Calculated properties

compound; symmetry; system; theory; remark; result; expt.
Zn₂Ge; Fd3̄m; -; DFT-PBEsol; -; "density 6.985 g/cm³; mean distance to the nearest neighbour 2.724 Å; lattice constant a 7.286 Å; mean distance from the Zn site to its 6 nearest neighbours 2.576 Å"; -
Hf₂Si₂SO₇; Cm; -; PBE0@PBE; -; computed band gap 5.67 eV; -
demicheleite-(Br) (bismuth sulfide bromide); -; -; HSE06@PBE; -; computed smallest direct gap 2.820 eV; BiSBr (Pnma): smallest direct gap = 2.25 eV (nanostructure, optical absorption)
Cu2O; Pn-3m; +2.25% shear strain between [001] and [110]; DFT-PBEsol; doubtful; shear stress 0.083 GPa; -
InNaS₂; R3̄m; (0001)-plane biaxial strain: +1.2%; PET-OMat-S+D3(BJ) (machine-learned potential); -; "energy relative to the unstrained cell 2.240 meV/atom; mean in-plane stress, positive in tension 1.438 GPa"; -
TaZrHfN₃; P2₁/m; -; revTPSS; doubtful: it includes the strain energy of another functional's geometry; energy of formation -1.57 eV/atom; -
PtSnS₄; P3̄m1; with the lattice vectors of SnPtSe₄; rVV10; -; "mean distance to the nearest neighbour 2.591 Å; mean distance from the S site to its 3 nearest neighbours 2.591 Å"; -
TiMoCN; R3m; -; PET-MAD-S 1.6 (machine-learned potential); -; bulk modulus 277 GPa; -